Simulation summary

When Ca2CoWO6 (P21/c) is calculated with r²SCAN+U, the mean atomic volume is 11.7 Å^3/atom. Measurements on Ca2CoWO6 (P21/c) find a volume of 11.67 Å³/atom (diffraction).